Calculated properties

We ran PBEsol on CaIrCoSi2 (F222) (F222 order) and found that its formation energy is -0.82 eV/atom.

When GdOH (R-3m) (-1.5% biaxial strain in the (0001) plane) is calculated with mTASK, the largest spin moment on one atom is 6.771 μB.

We ran LAK on YInOS2 (P4/nmm) (remark: doubtful: it includes the strain energy of another functional's geometry) and found that its formation energy is -2.15 eV/atom.

We ran AM05 on the Rh-Ni compound Rh$_{5}$Ni (No. 65) (remark: doubtful: it includes the strain energy of another functional's geometry) and found that its formation energy is 0.05 eV/atom.

When Pd3InSn2 (P-6m2) (at 1 GPa) is calculated with HSE06, the computed band gap is 0.00 eV.

We ran revPBE0 on HfSnPtS$_{6}$ (hafnium tin platinum sulfide) (No. 163) and found that its computed band gap is 2.99 eV.

When SnS2 (R-3m) (+1.2% uniaxial strain along [1-100]) is calculated with B1WC, the computed band gap is 2.11 eV. In experiments on SnS2 (P-3m1), the band gap is 2.28 eV (single crystal, p-type, halogen-free vapor transport, 5% excess sulfur).

When MnP-type molybdenum monoarsenide (No. 62) (uniaxial [010] strain of -0.75%) is calculated with PET-MAD-S 1.6 (machine-learned potential), the volume is 16.3 Å³/atom.

When Lu$_{6}$As$_{2}$Sb$_{3}$Bi (No. 12) (fixed Y$_{6}$As$_{2}$Sb$_{3}$Bi cell) is calculated with PBEsol, the density of states within about 0.4 eV of the Fermi level is 0.161 states/eV per atom.

We ran PBEsol on MgVF$_{6}$ (magnesium vanadium fluoride) (No. 12) (-2% (100) biaxial strain) and found that its net magnetic moment is 0.12 μB/atom.

We ran LDA on Fe$_{3}$Sn$_{2}$Ge (iron tin germanide) (No. 191) (up-up-down spin configuration) (remark: doubtful) and found that its density of states within about 0.2 eV of the Fermi level is 1.573 states/eV per atom and its energy relative to the parallel start is 185.5 meV per Fe atom.

When the Y-Ga compound YGa$_{3}$ (No. 139) is calculated with r2SCAN+SOC (remark: doubtful: it includes the strain energy of another functional's geometry), the formation energy is -0.51 eV/atom.

When BaPdGa6 (P4/mmm) (+2% biaxial strain in the (001) plane, other dimensions held) is calculated with r²SCAN, the energy relative to the unstrained cell is 7.383 meV/atom and the mean in-plane stress, positive in tension is 2.772 GPa.

We ran DD-r2SCANH on Sr$_{2}$SnF$_{8}$ (strontium tin fluoride) (No. 12) and found that its onset of strong absorption (10 per μm) is 11.87 eV, its reflectance at 589 nm is 2.245 %, its refractive index at 589 nm is 1.353, its extinction coefficient at 589 nm is 0.000, its refractive index at 193 nm is 1.388 and its extinction coefficient at 193 nm is 0.000.

When the Sc-Pt-Cd compound ScPt$_{2}$Cd (No. 123) is calculated with PBEsol (remark: without LO-TO splitting), the highest zone-center phonon frequency is 284 cm-1.

When CoNiAlSi$_{2}$ (cobalt nickel aluminum silicide) (No. 6) is calculated with SevenNet-0 (machine-learned potential), the formation energy is -0.52 eV/atom.

When the Ti-Co-Al compound Ti$_{2}$CoAl$_{2}$ (No. 160) is calculated with SevenNet-0 (machine-learned potential), the shear modulus (Hill average) is 13.09 GPa, the Young's modulus (Hill average) is 38.04 GPa, the elastic constant C11 is 151.7 GPa, the elastic constant C12 is 116.2 GPa, the elastic constant C13 is 119.3 GPa and the elastic constant C33 is 241.0 GPa.

When MnGe2O5 (P-1) (on the lattice of HgGe2O5) is calculated with r²SCAN, the net magnetic moment is 0.62 μB/atom.

We ran BLYP on IrRh3Al12 (Imm2) (+3.6% shear strain between [100] and [001]) and found that its density of states within about 0.4 eV of the Fermi level is 0.208 states/eV per atom.

When L12 NbIr$_{3}$ is calculated with r²SCAN, the lattice constant a is 3.899 Å, the density is 18.75 g/cm³ and the mean distance to the nearest neighbour is 2.757 Å. When NbIr3 (Pm-3m) is measured, a = 3.893 Å (diffraction) and the density is 18.8 g/cm³ (L12).

We ran SCAN+rVV10 on hafnium orthosilicate (HfSiO$_{4}$) (No. 216) (uniaxial [110] strain of -2.4%) and found that its computed band gap is 5.15 eV. Experimentally, unstrained HfSiO4 (amorphous) has a band gap of 6.0 eV.

When Fe$_{2}$NiB (iron nickel boride) (No. 82) is calculated with HSE06, the density of states within about 0.4 eV of the Fermi level is 0.326 states/eV per atom, the spin polarisation near the Fermi level is -38.15 % and the largest spin moment on one atom is 3.129 μB.

When Na$_{2}$ScBiSe$_{2}$S$_{2}$ (No. 10) (+1% (001) biaxial strain) is calculated with PBEsol (remark: doubtful), the mean electron effective mass is 0.74 m_e.

We ran PBEsol on Au4Sn2BiSb (Cccm) and found that its density is 12.16 g/cm³, its mean distance to the nearest neighbour is 2.807 Å, its lattice constant a is 7.923 Å, its lattice constant b is 11.34 Å and its lattice constant c is 8.243 Å.